First-principles data

1. ZnTe (F-43m): optB86b-vdW computed minimum direct band gap 1.107 eV [experiment: band gap 2.25 eV (zinc blende)]
2. HfSiC2 (R3m), biaxially strained by +2.4% in the (0001) plane, cell otherwise fixed: hybrid DFT (HSE06) computed minimum direct band gap 2.208 eV
3. Ca3BN3 (P4/mmm), -1.2% biaxial strain in the (001) plane: HSE06@PBE computed minimum direct band gap 1.631 eV
4. NaBiTe2 (R-3m): PBE0@PBE computed minimum direct band gap 2.455 eV
5. rocksalt BaTe (Fm-3m), at 2 GPa: SCAN computed minimum direct band gap 2.222 eV
6. T2-Al2MgC2, uniaxially strained by -3% along [11-20]: HSE06@PBE computed minimum direct band gap 3.661 eV
7. rock-salt NaF (Fm-3m), +2% uniaxial strain along [111], other dimensions held: GW (G₀W₀@PBE) computed minimum direct band gap 10.42 eV [experiment: unstrained NaF (Fm-3m): optical gap 10.71 eV]
8. In2AlAsSb2 (I-4m2): DFT (r2SCAN) computed minimum direct band gap 0.453 eV
9. Si2N2O (Cmc21), +3% uniaxial strain along [010]: DFT-PBE computed minimum direct band gap 4.958 eV
10. In3AlP4 (P-4m2): PBE0 computed minimum direct band gap 2.623 eV [experiment: In3AlP4 (alloy, P63mc): band gap 2.05 eV (nanostructure, 300 K, cathodoluminescence)]
11. cubic BaF2 (Fm-3m), at 8 GPa: GW (G₀W₀@PBEsol) computed minimum direct band gap 10.36 eV [experiment: BaF2 (fluorite, Fm-3m) at ambient pressure: smallest direct gap 11.0 eV (single crystal, Γ15-Γ1 interband transition, above exciton peak, reflection spectra)]
12. rocksalt BaSe (Fm-3m), biaxial ε∥ = -0.75%, (001) plane: PBE0@PBE computed minimum direct band gap 3.633 eV [experiment: unstrained BaSe (NaCl structure, Fm-3m): smallest direct gap 3.66 eV (2 K, at X)]
13. 2H-SiC (P6_3mc), biaxial ε∥ = -0.75%, (10-10) plane: HSE06@PBE computed minimum direct band gap 5.037 eV [experiment: unstrained SiC (cubic, F-43m): smallest direct gap 6.0 eV (300 K)]
14. TaGaSr2O6 (I4/m): vdW-DF-C09 computed minimum direct band gap 4.110 eV
15. MgZnO2 (R-3m): DFT (r2SCAN) computed minimum direct band gap 3.713 eV [experiment: MgZnO2 (alloy, P63mc): band gap 4.5 eV (film)]
16. ZnSrAsF (P4/nmm): HSE06@PBE computed minimum direct band gap 1.446 eV